First-principles data

Task: estimate the LDA (VWN) result for Ag3Cl2At [Imm2].
Answer: computed electronic band gap 0.60 eV

Task: estimate the DFT-r2SCAN result for CaFe2O4-type strontium indate (+1.6% biaxial strain in the (001) plane).
Answer: low-frequency dielectric constant 14.4
Experiment gives unstrained SrIn2O4 (Pnma) a static permittivity of 12.3 (polycrystal, 96.5% dense, microwave dielectric measurement).